KGeAsF₂ in P6̄m2, no. 187, at 1.5 GPa by PBE => lattice constant a 4.204 Å, lattice constant c 6.733 Å, density 3.619 g/cm³, mean distance to the nearest neighbour 2.237 Å, mean distance from the F site to its first shell of neighbours 1.989 Å
MoWSi₄ in C2/m, no. 12, -3% [001] uniaxial strain by PBEsol => lattice constant a 8.445 Å, lattice constant b 3.225 Å, lattice constant c 6.204 Å, density 8.287 g/cm³, mean distance to the nearest neighbour 2.585 Å, shortest distance from Mo to its first shell of neighbours 2.584 Å
VMoC₂ in Pmma, no. 51 by PBE => lattice constant a 5.524 Å, lattice constant b 2.885 Å, lattice constant c 5.002 Å, density 7.120 g/cm³, mean distance to the nearest neighbour 2.147 Å, shortest distance from V to its first shell of neighbours 2.127 Å
beta-NbNO by PBEsol => lattice constant a 4.951 Å, lattice constant b 5.019 Å, lattice constant c 5.167 Å, density 6.456 g/cm³, mean distance to the nearest neighbour 2.004 Å, β of the conventional cell 99.93 °; vs measured: a = 4.97, b = 5.033, c = 5.193 Å (298 K, X-ray diffraction, on the paper's own axes)
AlBN2 in Cm, +0.5% biaxial strain in the (001) plane by PBE => lattice constant a 11.46 Å, lattice constant b 2.689 Å, lattice constant c 4.898 Å, density 3.063 g/cm³, mean distance to the nearest neighbour 1.594 Å, shortest distance from Al to its first shell of neighbours 1.869 Å
wurtzite AlAs in P63mc by PBEsol => lattice constant a 4.011 Å, lattice constant c 6.591 Å, density 3.685 g/cm³, mean distance to the nearest neighbour 2.459 Å, shortest distance from Al to another atom 2.459 Å; vs measured: AlAs (F-43m): density = 3.7 g/cm³
PbInSi in P6₃/mmc, no. 194 by r2SCAN => lattice constant a 5.182 Å, lattice constant c 6.357 Å, density 7.865 g/cm³, mean distance to the nearest neighbour 3.054 Å, shortest distance from Pb to its first shell of neighbours 2.992 Å, longest distance from Pb to its first shell of neighbours 3.388 Å
Ru₂SrBaO₆ in Imm2, no. 44 by PBEsol => lattice constant a 5.573 Å, lattice constant b 7.883 Å, lattice constant c 5.614 Å, density 7.043 g/cm³, mean distance to the nearest neighbour 2.102 Å, shortest distance from O to its first shell of neighbours 1.981 Å
Fe₃O₅ in Amm2, no. 38 by PBE => lattice constant a 9.816 Å, lattice constant b 3.700 Å, lattice constant c 9.656 Å, density 4.688 g/cm³, mean distance to the nearest neighbour 1.882 Å, shortest distance from O to its first shell of neighbours 1.822 Å
ZnPbS₂ in R3̄m, no. 166 by PBEsol => lattice constant a 3.823 Å, lattice constant c 19.30 Å, density 6.868 g/cm³, mean distance to the nearest neighbour 2.654 Å
monoclinic lanthanum tantalate, -0.5% [010] uniaxial strain by r2SCAN => lattice constant a 7.687 Å, lattice constant b 5.548 Å, lattice constant c 7.830 Å, density 7.783 g/cm³, mean distance to the nearest neighbour 2.031 Å, shortest distance from O to its first shell of neighbours 1.922 Å; vs measured: LaTaO4 (monoclinic P21/c): a = 7.701, b = 5.561 Å (ceramic, powder XRD, on the paper's own axes)
AlGa₃N₂P₂ in Cmm2, no. 35, +1.2% (001) biaxial strain by PBEsol => lattice constant a 7.095 Å, lattice constant b 7.122 Å, lattice constant c 4.873 Å, density 4.399 g/cm³, mean distance to the nearest neighbour 2.079 Å, shortest distance from N to its first shell of neighbours 1.961 Å
nickeline (NiAs) in P63/mmc, at 10 GPa by PBEsol => lattice constant a 3.533 Å, lattice constant c 4.858 Å, density 8.453 g/cm³, mean distance to the nearest neighbour 2.374 Å, shortest distance from Ni to its first shell of neighbours 2.374 Å, longest distance from Ni to its first shell of neighbours 2.429 Å; vs measured: NiAs (NiAs type, P63/mmc) at ambient pressure: a = 3.61, c = 5.02 Å; NiAs (nickeline, P63/mmc) at ambient pressure: density = 7.8 g/cm³ (printed as specific gravity)
Si4Ge3Sn in Cm, +2.4% uniaxial strain along [010] by PBE => lattice constant a 13.38 Å, lattice constant b 4.133 Å, lattice constant c 6.972 Å, density 3.929 g/cm³, mean distance to the nearest neighbour 2.438 Å, shortest distance from Ge to its first shell of neighbours 2.400 Å
monoclinic nickel diphosphide, +0.8% (100) biaxial strain by PBEsol => lattice constant a 6.284 Å, lattice constant b 5.611 Å, lattice constant c 5.623 Å, density 4.660 g/cm³, mean distance to the nearest neighbour 2.194 Å, shortest distance from P to its first shell of neighbours 2.194 Å; vs measured: NiP2 (C2/c): a = 6.374, b = 5.616, c = 5.629 Å (single crystal, 100 K, single-crystal X-ray diffraction, on the paper's own axes); unstrained NiP2 (C2/c): density = 4.576 g/cm³ (x-ray)
SiGe in P3m1, no. 156 by LDA => lattice constant a 3.901 Å, lattice constant c 19.07 Å, density 3.992 g/cm³, mean distance to the nearest neighbour 2.377 Å, shortest distance from Si to another atom 2.344 Å